Formula	Symmetry	System	Functional	Remark	Result	experimental value
SbI3Cl8	P-1, No. 2	ε_[100] = +1%, uniaxial	optB88-vdW	doubtful	hole effective mass m_h* harmonically averaged over directions 3.174 m_e	-
Ba2SrTi3O9	Pmm2, No. 25	-	r²SCAN	without LO-TO splitting	top zone-centre optical mode 750 cm-1	-
cesium bismuth bromide	P-3m1, No. 164	ε_[1-100] = +4.5%, uniaxial	r²SCAN	without LO-TO splitting	top zone-centre optical mode 188 cm-1	unstrained Cs3Bi2Br9 (trigonal (I), P-3m1): highest zone-centre phonon 192 cm⁻¹ (powder, 300 K, Raman)
ScGeSbTe4	P2	-	PBEsol	-	total energy with respect to the F222-ordered phase 8.682 meV atom⁻¹	-
CdAlGaS4	I-4, No. 82	(110) in-plane biaxial strain of -1%	rev-vdW-DF2	-	hole effective mass m_h* harmonically averaged over directions 0.490 m_e; E_strained − E_unstrained 1.203 meV atom⁻¹; mean in-plane stress σ_∥ (positive = tensile) -0.817 GPa	-
sodium lanthanum titanate	I-42m, No. 121	-	PBE	doubtful	hole effective mass m_h* harmonically averaged over directions 2.030 m_e	-
α-PbO2-type tin dioxide	Pbcn, No. 60	-	r²SCAN	-	calculated E_gap 2.04 eV	SnO2 (Pbcn): band gap 3.74 eV (film, optical transmission)
HfSnSi2O8	I-4m2, No. 119	-	PBEsol	-	a-axis lattice constant 6.552 Å; length of lattice vector c 6.012 Å; density 6.194 g/cc; average distance from each atom to its closest neighbor 1.713 Å	-
CdIn2Se4	P-42m	-	mBJ	doubtful	hole effective mass m_h* harmonically averaged over directions 0.552 m_e	-
CuAu-I-type PtMn	-	-	optB88-vdW	not the ground state	average DOS within approximately ±0.2 eV of the Fermi level 0.506 states/eV per atom; average Fermi velocity 5.297 10⁵ m/s; degree of spin polarisation around E_F -33.73 %; maximum atom-resolved spin moment 3.792 μ_B	ordered moment 4.3 μB (powder, for Mn, 295 K, neutron diffraction)
AuAlO3	C2/c, No. 15	-	PBE	-	calculated direct band gap 1.703 eV	-
Ba2HfZrS6	P-3m1	-	PET-MAD-S 1.6 (machine-learned potential)	-	average volume per atom 25.6 Å³ per atom	-
WFeZn2	P4/mmm	on the lattice of CrFeZn2	PBEsol	-	average DOS within approximately ±0.2 eV of the Fermi level 0.803 states/eV per atom; average Fermi velocity 3.459 10⁵ m/s; degree of spin polarisation around E_F -29.85 %; maximum atom-resolved spin moment 2.018 μ_B	-
W3RuCN3	P3m1, No. 156	-	SevenNet-l3i5 (machine-learned potential)	-	average volume per atom 10.6 Å³ per atom	-
Zr2TiN3	P2/m, No. 10	-	PBEsol	-	calculated E_gap 0.00 eV	-
In2TlGaTe4	I222, No. 23	-3.6% biaxial strain parallel to (100), zero out-of-plane strain	LDA	-	calculated E_gap 0.00 eV	-
NbW6	Fmmm, No. 69	ε_[001] = -1%, uniaxial	PBE	-	a-axis lattice constant 3.207 Å; b lattice parameter 4.540 Å; length of lattice vector c 31.39 Å; density 17.38 g/cc; average distance from each atom to its closest neighbor 2.740 Å; d_min(W–first shell) 2.731 Å	-
YScGaN3	P3m1, No. 156	-	PBE	-	E_f -1.13 eV per atom	-
AlB5P6	Amm2, No. 38	at 1 GPa	GFN1-xTB (tight binding)	-	average DOS within approximately ±0.4 eV of the Fermi level 0.098 states/eV per atom	-
BaAl2ZrO6	P4/mmm, No. 123	-	LDA	-	calculated direct band gap 2.076 eV	-
FePtNi2	F-43m, No. 216	-	MACE-MPA-0 (machine-learned potential)	-	average volume per atom 12.7 Å³ per atom	-
CoAlO3	R-3	-	SevenNet-l3i5 (machine-learned potential)	-	average volume per atom 8.8 Å³ per atom	-
MgZnS2	Cm, No. 8	(001) in-plane biaxial strain of +1.2%	r²SCAN	-	a-axis lattice constant 6.859 Å; b lattice parameter 11.88 Å; length of lattice vector c 6.293 Å; density 2.989 g/cc; average distance from each atom to its closest neighbor 2.374 Å; d_min(Zn–first shell) 2.342 Å	-
In2CS	P3m1, No. 156	(0001) in-plane biaxial strain of +2%	PBEsol+D3(BJ)	-	average volume per atom 20.6 Å³ per atom	-